At the MS-PBEl level, tetragonal RuRh2In2Ga [I4/mmm, No. 139] shows a volume of 15.4 Å³/atom. At the PET-OMAD-S (machine-learned potential) level, LuMgNO [P4/mmm] shows a volume of 11.6 Å³/atom. At the r²SCAN level, monoclinic ZrScRh10 [C2/m, No. 12] shows a volume of 14.6 Å³/atom. According to optB86b-vdW, Bi2Te2O7 [C2/m] (+2% uniaxial strain along [100]) has a volume of 16.2 Å³/atom. According to LDA, orthorhombic Y2HfTi3Ir4 [C222, No. 21] (+1.6% axial strain in the [100] direction) has a volume of 18.9 Å³/atom. At the r2SCAN+D3(BJ)-ATM level, YHf2N3 [P-3m1] (+2% uniaxial strain along [0001]) shows a volume of 12.5 Å³/atom. At the r²SCAN level, tetragonal BeZnSe2 [P-4m2, No. 115] shows a volume of 19.9 Å³/atom. At the vdW-DF level, trigonal HfSnS2Te2 [P3m1, No. 156] shows a volume of 29.9 Å³/atom. At the r²SCAN level, hexagonal Ti6RuTe2 [P-62m, No. 189] shows a volume of 17.8 Å³/atom. At the PET-OMAD-S (machine-learned potential) level, orthorhombic Hg3ZnSeTe3 [Pmm2, No. 25] ((001) plane strained biaxially by +1.6%) shows a volume of 31.7 Å³/atom. According to SOGGA, tetragonal Rb2CdF2I2 [I4/mmm, No. 139] ((001) plane strained biaxially by -1%) has a volume of 27.3 Å³/atom. At the r2SCAN+rVV10 level, tetragonal Nb2VMn3 [P4/mmm, No. 123] shows a volume of 13.3 Å³/atom. According to PET-OMAD-S (machine-learned potential), trigonal CaZn2As2 [P-3m1, No. 164] has a volume of 20.4 Å³/atom. Experiment gives CaZn2As2 (P-3m1) a volume of 21.03 Å³/atom (diffraction). According to r²SCAN, monoclinic RbLiMgO2 [C2/m, No. 12] has a volume of 13.9 Å³/atom. At the r²SCAN level, trigonal Ta2TiSi2C5 [P3m1, No. 156] shows a volume of 12.4 Å³/atom. According to MACE-MPA-0 (machine-learned potential), orthorhombic LuInO3 [Imma, No. 74] has a volume of 13.4 Å³/atom. At the GGA-PBEsol level, orthorhombic CaYZn2Ga4 [Amm2, No. 38] shows a volume of 18.5 Å³/atom. At the r²SCAN level, KRbTe [F-43m] shows a volume of 49.1 Å³/atom. According to vdW-DF3-opt2, rhombohedral CaHOF [R3m, No. 160] ((0001) plane strained biaxially by +0.8%) has a volume of 13.7 Å³/atom. At the HSE06 level, rhombohedral Ag3TaS3Se [R3m, No. 160] shows a volume of 29.5 Å³/atom. According to SevenNet-l3i5 (machine-learned potential), rhombohedral ordered Ga0.5Al0.5P [R3m, No. 160] (pressure: 6 GPa) has a volume of 19.5 Å³/atom. According to r²SCAN, full-Heusler TiCo2Ge ((110) plane strained biaxially by +2%) has a volume of 12.5 Å³/atom. According to GGA-PBEsol, tetragonal CaCu2Ge2 [I4/mmm, No. 139] has a volume of 16.9 Å³/atom. According to r²SCAN, rhombohedral Be2Mg2Se3Te [R3m, No. 160] (-1% axial strain in the [1-100] direction) has a volume of 23.0 Å³/atom.